At the r2SCAN level, HfOSe in P4/nmm shows a volume per atom of 14.7 A^3/atom. At the PET-OMAD-S (machine-learned potential) level, Li3Ti3Ir3SnSi2 in Imm2 (+0.75% biaxial strain in the (100) plane) shows a volume per atom of 13.9 A^3/atom. According to rSCAN, CsIrTe2 in P63/mmc has a volume per atom of 30.8 A^3/atom. At the rVV10 level, CoRh3O8 in R-3m (remark: doubtful) shows a volume per atom of 11.4 A^3/atom. At the HSE06 level, Mn2FeSn3 in Cmmm (remark: doubtful) shows a volume per atom of 21.1 A^3/atom. At the r2SCAN+rVV10 level, HfReSe2Te2 in P-6m2 shows a volume per atom of 25.3 A^3/atom. At the GFN1-xTB (tight binding) level, Al3PAs2 in Imm2 (-1.5% biaxial strain in the (001) plane) shows a volume per atom of 21.2 A^3/atom. At the SevenNet-l3i5 (machine-learned potential) level, RuSn2 in I4/mcm shows a volume per atom of 20.1 A^3/atom. As measured, it has a volume of 19.37 Å³/atom (diffraction).